DFT results

| compound | space group | system | experiment | functional | calculated minimum vertical gap between the valence and conduction bands [eV] |
|---|---|---|---|---|---|
| CsCuZrS3 | Cmcm | - | band gap = 1.42 eV (diffuse reflectance) | HSE06+D3 | 1.48 |
| orthorhombic bismuth tantalate | Pnna | single point on the r2SCAN geometry | BiTaO4 (P-1): band gap = 2.77 eV (powder, UV-visible diffuse reflectance) | QSGW with the vertex | 5.56 |